First-principles data

r2SCAN gives rock-salt LuS ((001) in-plane biaxial strain of +1.5%) a phonon contribution to the basal-plane electrical resistivity at 300 K of 41.57 uOhm cm, a phonon-limited resistivity along the c axis at 300 K of 33.18 uOhm cm, an electron-phonon coupling strength λ of 1.192 and an electron MFP at 300 K of 2.592 nm.
r2SCAN predicts that ordered W0.5Mo0.5N [P-6m2] (fixed TiMoN2 cell) has a phonon contribution to the basal-plane electrical resistivity at 300 K of 31.66 uOhm cm, a phonon-limited resistivity along the c axis at 300 K of 20.96 uOhm cm, an electron-phonon coupling strength λ of 1.621 and an electron MFP at 300 K of 2.283 nm.
r2SCAN predicts that hcp Zn ((0001) in-plane biaxial strain of -1.2%) has a phonon contribution to the basal-plane electrical resistivity at 300 K of 5.056 uOhm cm, a phonon-limited resistivity along the c axis at 300 K of 5.535 uOhm cm, an electron-phonon coupling strength λ of 0.374 and an electron MFP at 300 K of 19.14 nm. In the lab, unstrained Zn (P63/mmc) shows a resistivity of 6 μΩ cm (along c, heading says room temperature, text says near 0 C) and an electron–phonon coupling constant of 0.37. In the lab, unstrained Zn (hexagonal, P63/mmc) shows a resistivity of 5.9 μΩ cm (single crystal, in the basal plane, 298 K).
PBEsol predicts that TiZr2N3 (titanium zirconium nitride) [P-3m1] (fixed HfZr2N3 cell) has a phonon contribution to the basal-plane electrical resistivity at 300 K of 25.01 uOhm cm, a phonon-limited resistivity along the c axis at 300 K of 22.07 uOhm cm, an electron-phonon coupling strength λ of 0.857 and an electron MFP at 300 K of 3.542 nm.
PBEsol gives D022 TaAl3 [I4/mmm] (at 9 GPa) (remark: doubtful) a phonon contribution to the basal-plane electrical resistivity at 300 K of 18.93 uOhm cm, a phonon-limited resistivity along the c axis at 300 K of 18.25 uOhm cm, an electron-phonon coupling strength λ of 0.091 and an electron MFP at 300 K of 38.44 nm. Experimentally, TaAl3 (I4/mmm) at ambient pressure has a resistivity of 141.9 μΩ cm.
PBEsol predicts that B11 TiAg [P4/nmm] (+1.5% biaxial strain in the (001) plane) has a phonon contribution to the basal-plane electrical resistivity at 300 K of 8.259 uOhm cm, a phonon-limited resistivity along the c axis at 300 K of 14.68 uOhm cm, an electron-phonon coupling strength λ of 0.135 and an electron MFP at 300 K of 21.12 nm.
PBEsol predicts that B2 YZn ((001) in-plane biaxial strain of +1%) has a phonon contribution to the basal-plane electrical resistivity at 300 K of 61.39 uOhm cm, a phonon-limited resistivity along the c axis at 300 K of 75.16 uOhm cm, an electron-phonon coupling strength λ of 0.804 and an electron MFP at 300 K of 1.971 nm. Experiment gives unstrained YZn (β' (ordered beta-brass type), Pm-3m) a resistivity of 30 μΩ cm (single crystal, 298 K, approximate value).
PBEsol gives LaAl2Ge2 (lanthanum aluminum germanide) [P-3m1] (uniaxially strained by +2% along [0001], zero transverse strain) a phonon contribution to the basal-plane electrical resistivity at 300 K of 17.26 uOhm cm, a phonon-limited resistivity along the c axis at 300 K of 82.08 uOhm cm, an electron-phonon coupling strength λ of 0.354 and an electron MFP at 300 K of 7.812 nm.
PBEsol gives MAX-phase Ti2AlN (at 15 GPa) a phonon contribution to the basal-plane electrical resistivity at 300 K of 12.45 uOhm cm, a phonon-limited resistivity along the c axis at 300 K of 18.05 uOhm cm, an electron-phonon coupling strength λ of 0.237 and an electron MFP at 300 K of 10.70 nm. Experiment gives Ti2AlN (P63/mmc) at ambient pressure a resistivity of 25 μΩ cm (300 K, residual resistivity ratio 8.6) and a resistivity of 25 μΩ cm (ceramic).
r2SCAN predicts that intermetallic TiW2 [P-3m1] has a phonon contribution to the basal-plane electrical resistivity at 300 K of 15.26 uOhm cm, a phonon-limited resistivity along the c axis at 300 K of 16.24 uOhm cm, an electron-phonon coupling strength λ of 0.447 and an electron MFP at 300 K of 5.519 nm.
r2SCAN predicts that Ta2Si (tantalum silicide) [I4/mcm] has a phonon contribution to the basal-plane electrical resistivity at 300 K of 42.53 uOhm cm, a phonon-limited resistivity along the c axis at 300 K of 26.66 uOhm cm, an electron-phonon coupling strength λ of 0.396 and an electron MFP at 300 K of 5.233 nm. When Ta2Si (I4/mcm) is measured, the resistivity is 124 μΩ cm (C16) and the resistivity is 124 μΩ cm (293 K).
PBEsol predicts that CaIn2 [P63/mmc] has a phonon contribution to the basal-plane electrical resistivity at 300 K of 21.21 uOhm cm, a phonon-limited resistivity along the c axis at 300 K of 48.43 uOhm cm, an electron-phonon coupling strength λ of 0.143 and an electron MFP at 300 K of 22.61 nm.
PBEsol gives beta-Sn [I4_1/amd] ((001) in-plane biaxial strain of +1%) a phonon contribution to the basal-plane electrical resistivity at 300 K of 8.909 uOhm cm, a phonon-limited resistivity along the c axis at 300 K of 13.32 uOhm cm, an electron-phonon coupling strength λ of 0.773 and an electron MFP at 300 K of 8.855 nm. In the lab, unstrained Sn (I41/amd) shows a resistivity of 13.08 μΩ cm (along c, 273 K) and an electron–phonon coupling constant of 0.72 (inversion of superconducting tunnelling spectra). In the lab, unstrained Sn (β, I41/amd) shows a resistivity of 9.9 μΩ cm (single crystal, in the basal plane, 298 K).
PBEsol gives intermetallic TiTaNb2 [P4mm] (fixed TiTaMo2 cell) a phonon contribution to the basal-plane electrical resistivity at 300 K of 30.70 uOhm cm, a phonon-limited resistivity along the c axis at 300 K of 39.94 uOhm cm, an electron-phonon coupling strength λ of 1.659 and an electron MFP at 300 K of 1.573 nm.
PBEsol gives ZrTaC2 (zirconium tantalum carbide) [P4/mmm] a phonon contribution to the basal-plane electrical resistivity at 300 K of 18.07 uOhm cm, a phonon-limited resistivity along the c axis at 300 K of 14.27 uOhm cm, an electron-phonon coupling strength λ of 0.577 and an electron MFP at 300 K of 6.428 nm.
r2SCAN gives fluorite-type CoSi2 (uniaxial strain ε = -2% along [001]) a phonon contribution to the basal-plane electrical resistivity at 300 K of 8.725 uOhm cm, a phonon-limited resistivity along the c axis at 300 K of 9.260 uOhm cm, an electron-phonon coupling strength λ of 0.386 and an electron MFP at 300 K of 11.13 nm. Experiment gives unstrained CoSi2 (Fm-3m) a resistivity of 15 μΩ cm (single crystal, 298 K, high residual resistivity from defects) and a resistivity of 17.2 μΩ cm (single crystal, 298 K, high residual resistivity from defects).
PBEsol gives Nb2AlC [P63/mmc] (on the lattice of V2AlC) a phonon contribution to the basal-plane electrical resistivity at 300 K of 5.671 uOhm cm, a phonon-limited resistivity along the c axis at 300 K of 39.18 uOhm cm, an electron-phonon coupling strength λ of 0.234 and an electron MFP at 300 K of 16.15 nm. As measured, unstrained Nb2AlC (MAX phase) has a resistivity of 39 μΩ cm (300 K, residual resistivity ratio 2.8).
PBEsol gives intermetallic Zr2Ga [I4/mcm] (fixed Zr2Ni cell) a phonon contribution to the basal-plane electrical resistivity at 300 K of 35.84 uOhm cm, a phonon-limited resistivity along the c axis at 300 K of 19.85 uOhm cm, an electron-phonon coupling strength λ of 0.443 and an electron MFP at 300 K of 4.393 nm.
r2SCAN gives hcp Mg [P6_3/mmc] (at 6 GPa) a phonon contribution to the basal-plane electrical resistivity at 300 K of 3.607 uOhm cm, a phonon-limited resistivity along the c axis at 300 K of 3.165 uOhm cm, an electron-phonon coupling strength λ of 0.184 and an electron MFP at 300 K of 32.97 nm. Measurements on Mg (P63/mmc) at ambient pressure find a resistivity of 3.94 μΩ cm (single crystal, along c, 300 K) and an electron–phonon coupling constant of 0.28 (point-contact (transport-like) lambda, free-electron model, point-contact spectroscopy). Measurements on Mg (hcp, P63/mmc) at ambient pressure find a resistivity of 4.5 μΩ cm (in the basal plane, 293 K).
r2SCAN gives In [I4/mmm] (at 1 GPa) a phonon contribution to the basal-plane electrical resistivity at 300 K of 8.828 uOhm cm, a phonon-limited resistivity along the c axis at 300 K of 9.262 uOhm cm, an electron-phonon coupling strength λ of 1.092 and an electron MFP at 300 K of 8.319 nm. In experiments on In (I4/mmm) at ambient pressure, the resistivity is 8.33 μΩ cm (in the basal plane, 298 K) and the electron–phonon coupling constant is 0.805 (tunnelling). In experiments on In (tetragonal, I4/mmm) at ambient pressure, the resistivity is 8 μΩ cm (single crystal, along c, 298 K).
PBEsol predicts that ordered GaP0.5As0.5 [R-3m] has a phonon contribution to the basal-plane electrical resistivity at 300 K of 24.02 uOhm cm, a phonon-limited resistivity along the c axis at 300 K of 23.81 uOhm cm, an electron-phonon coupling strength λ of 1.198 and an electron MFP at 300 K of 3.741 nm.